DFT results

- Ag1 In1 O6 V2 (P4/mmm, #123): PET-OMat-S (machine-learned potential) volume per atom 11.5 Å³ per atom
- K3ZnH5 (I4/mcm), +1.5% biaxial strain in the (100) plane: PET-OMat-S (machine-learned potential) volume per atom 18.1 Å³ per atom; vs experimental value: unstrained K3ZnH5 (I4/mcm): volume 17.83 Å³/atom (diffraction)
- LiAgSnSb2 (P-4m2): WC volume per atom 27.6 Å³ per atom
- Ge1 Si1 (P3m1, #156): LAK volume per atom 22.1 Å³ per atom
- In3GaO6 (R3), +2% biaxial strain in the (0001) plane: PBEsol volume per atom 12.2 Å³ per atom
- CsCl-type LuHg (Pm-3m): PBEsol volume per atom 23.2 Å³ per atom; vs experimental value: volume 23.46 Å³/atom (diffraction)
- Cu1 Ga1 O1 Te1 (P3m1, #156), at a pressure of 1.5 GPa: PBEsol volume per atom 17.8 Å³ per atom
- alpha-AlF3 (R-3c): RPBE volume per atom 12.2 Å³ per atom; vs experimental value: volume 10.90 Å³/atom (diffraction)
- O4 Ru1 V1 (Cmmm, #65), -2.4% strain applied along the [001] axis: PBE volume per atom 10.1 Å³ per atom
- Ge1 Pt4 Si3 (Pm, #6): PBE volume per atom 15.8 Å³ per atom
- Br2 Cl1 In3 (P6̄m2, #187): LDA volume per atom 30.8 Å³ per atom
- InAlP2 (P-4m2): LDA volume per atom 22.3 Å³ per atom
- Al2 As1 P1 (P3m1, #156), +3% (0001) biaxial strain: GFN1-xTB (tight binding) volume per atom 22.4 Å³ per atom
- N2 V1 Zr1 (P6̄m2, #187): TPSS volume per atom 10.3 Å³ per atom
- Br4 C1 Ca4 (I4/mmm, #139): r2SCAN volume per atom 25.1 Å³ per atom
- MnCuZnAl (P4mm), at 12 GPa: MACE-MPA-0 (machine-learned potential) volume per atom 12.2 Å³ per atom